First-principles data

formula & symmetry & system & theory & calculated VBM–CBM gap [eV] & expt. \\
\hline
Ge$_{2}$LaPd$_{2}$ & I4/mmm & - & DFT-PBEsol & 0.0 & band gap = 0 eV (a metal, no gap) \\
lithium metatantalate & Pm-3m & - & GW (G0W0@PBE) & 3.7 & LiTaO3 (R3c): band gap = 4.7 eV \\
In$_{2}$N$_{4}$ScY & Imma & Imma ordered phase, 46% dissimilar pairs & DFT-PBEsol & 1.4 & - \\
CMgSnTe & R3m & - & WC+SOC & 0.0 & - \\
Ga$_{2}$NP & P-6m2 & - & PBEsol+D3(BJ) & 0.0 & - \\
GeO$_{8}$SiZr$_{2}$ & P3 & uniaxial [11-20] strain of -1.5% & HSE06@PBE & 6.3 & - \\
CsNiCl3-type cesium cadmium tribromide & - & [11-20]–[1-100] shear strain: +3.6% & HSE06@PBE & 4.0 & unstrained CsCdBr3 (P63/mmc): optical gap = 4.1 eV (experimental value quoted from earlier work) \\
CdO$_{4}$Zn$_{3}$ & P3m1 & - & PBE0@PBE & 2.3 & CdO4Zn3 (alloy, P63mc): band gap = 2.46 eV (film, near-band-edge luminescence) \\